Computed values

At the DFT (PBEsol) level, Y2TeSeH2 (P-6m2, no. 187) shows a cell volume per atom of 17.3 Å³ per atom.

According to PET-OMat-S+D3(BJ) (machine-learned potential), GaNaGeSeS3 (P1, no. 1) has a cell volume per atom of 24.4 Å³ per atom.

According to DFT (PBEsol), KTlCl2 (R-3m, no. 166) has a cell volume per atom of 31.2 Å³ per atom.

At the DFT (PBEsol) level, MgHgO2 (R-3m) (+2.4% uniaxial strain along [0001]) shows a strain energy per atom of 8.857 meV per atom and a σ_uniaxial (tensile > 0) of 8.960 GPa.

According to AM05, Al5W (R32, no. 155) has an electronic DOS in a window of about ±0.2 eV centered on the Fermi energy of 0.264 states/eV per atom.

At the DFT (PBEsol) level, VFe2Ni (R-3m) (on the lattice of MnFe2Ni) shows an electronic DOS in a window of about ±0.2 eV centered on the Fermi energy of 1.212 states/eV per atom, an average Fermi velocity of 2.720 10⁵ m/s, a spin polarisation in the vicinity of the Fermi level of -26.76 % and a highest spin magnetic moment among all atomic sites of 1.281 μ_B.

In experiments on unstrained BP (F-43m), the volume is 11.77 Å³/atom (diffraction). According to PBEsol+D3(BJ), wurtzite BP (under biaxial strain of +0.5% in the (10-10) plane) has a cell volume per atom of 11.6 Å³ per atom.

According to PET-OMat-S (machine-learned potential), Au3VNb3 (P-6m2, no. 187) (remark: not the ground state) has a cell volume per atom of 17.9 Å³ per atom.

At the r2SCAN meta-GGA level, AgSbTe (C2/c) (remark: doubtful: two programs disagree under PBEsol) shows a cell volume per atom of 29.5 Å³ per atom.

According to r2SCAN meta-GGA, Sn16Sr5Ba3 (Pm, no. 6) has a K_0 of 22 GPa.

At the WC level, Sn4Ni3 (C2/m, no. 12) shows an electronic DOS in a window of about ±0.2 eV centered on the Fermi energy of 0.426 states/eV per atom.

At the r²SCAN+SOC level, CaSr3N4H2 (P1, no. 1) (remark: doubtful: it includes the strain energy of another functional's geometry) shows a formation energy from the elements of -0.66 eV/atom.

According to r²SCAN+D4, AlAsS4 (I-4) (remark: without LO-TO splitting) has a highest optical phonon frequency at Γ of 457 cm-1.

At the r2SCAN meta-GGA level, GaCuTa4 (I422, no. 97) (remark: without LO-TO splitting) shows a highest optical phonon frequency at Γ of 279 cm-1.

According to r²SCAN+SOC, MnFe2Si (Fm-3m) has an electronic DOS in a window of about ±0.2 eV centered on the Fermi energy of 0.903 states/eV per atom, a highest spin magnetic moment among all atomic sites of 2.859 μ_B and a magnitude of the largest atomic orbital magnetic moment of 0.020 μ_B.

According to MACE-MPA-0 (machine-learned potential), Ga2Ni4ZrY (P-6m2, no. 187) has a C44 of 52.93 GPa, a polycrystalline Poisson's ratio ν (Hill average) of 0.294, a longitudinal wave speed c_L in a polycrystal of 5.081 km s⁻¹, a polycrystalline shear wave velocity of 2.743 km s⁻¹ and an elastic Debye temperature θ_D of 364.8 K.